Computed values

When TaSi5Ge6 [Pmm2] is calculated with GGA-PBE (remark: doubtful), the density of states within about 0.4 eV of the Fermi energy is 0.296 states/eV per atom.
We ran rev-vdW-DF2 on monoclinic MoSe4SnTe4W2 [Cm] and found that its min. Mo–1NN distance is 2.579 Å and its longest Mo–neighbour distance in the first coordination sphere is 2.975 Å.
We ran mBJ on monoclinic In3O6Sc [Cm] (remark: doubtful) and found that its hole effective mass (harmonic mean over directions) is 2.165 mₑ.
We ran GGA-PBE on K2CdSiSe4 [I-4] and found that its lattice parameter a is 7.540 Å, its c is 8.773 Å, its density is 3.559 g/cm³, its mean nearest-neighbour distance is 2.624 Å, its min. Se–1NN distance is 2.304 Å and its longest Se–neighbour distance in the first coordination sphere is 2.304 Å.
When monoclinic ordered NiGe0.25Si0.75 [Pm] (shear strain of +1.5% between the [100] and [001] directions) is calculated with GGA-PBEsol, the density of states within about 0.2 eV of the Fermi energy is 0.301 states/eV per atom.
When rhombohedral Bi2MnSe2Te2 [R3m] is calculated with rev-vdW-DF2, the max. atomic spin moment ms is 4.200 Bohr magnetons.
We ran GGA-PBE on orthorhombic ordered InSbP0.5As1.5 [Pmm2] (shear strain of +3.38% between the [010] and [001] directions) and found that its calculated VBM–CBM gap is 0.00 eV.
When anatase (O2Ti) is calculated with B3LYP, the calculated minimum vertical band gap is 4.237 eV. As measured, it has a smallest direct gap of 3.98 eV (anatase, experiment quoted from earlier work).
We ran DFT-LDA on rhombohedral BiSb3Te6 [R3m] (under biaxial strain of +1.5% in the (0001) plane) and found that its calculated VBM–CBM gap is 0.00 eV. Experiment gives unstrained BiSb3Te6 (alloy, R-3m) a band gap of 0.17 eV (FTIR absorption edge).
When AlBN2 [P-4m2] is calculated with GGA-PBEsol, the lattice parameter a is 2.796 Å, the c is 4.126 Å, the density is 3.389 g/cm³ and the mean nearest-neighbour distance is 1.693 Å.
We ran r²SCAN+rVV10 on trigonal Al4Ga2N3Sb3 [P3m1] (external pressure of 1 GPa) and found that its cell volume per atom is 17.3 Å³/atom.
When 3C-SiC [F-43m] is calculated with GLLB-SC, the hole effective mass (harmonic mean over directions) is 0.507 mₑ. Experimentally, it has a hole mass of 0.45 m_e (3C).
We ran PBE+D3(BJ) on HfS3 [P21/m] (-3% uniaxial strain along [001]) and found that its longest Hf–neighbour distance in the first coordination sphere is 2.678 Å and its average transverse strain is 0.437 %.
We ran EAM (force field) on beta-Ta [P42/mnm] (+1% biaxial strain in the (001) plane) and found that its cell volume per atom is 18.5 Å³/atom. In the lab, unstrained Ta (P-421m) shows a volume of 18.44 Å³/atom (295 K, diffraction).
When trigonal Cr2CuF12Li3 [P-3] is calculated with PBE+U, the magnetic moment is 0.22 μ_B/atom.
When pyrargyrite (Ag3S3Sb) (external pressure of 2 GPa) is calculated with HSE, the calculated VBM–CBM gap is 1.41 eV. As measured, Ag3S3Sb (pyrargyrite, R3c) at ambient pressure has an optical gap of 1.93 eV (single crystal, 300 K, synthetic crystal, absorption edge).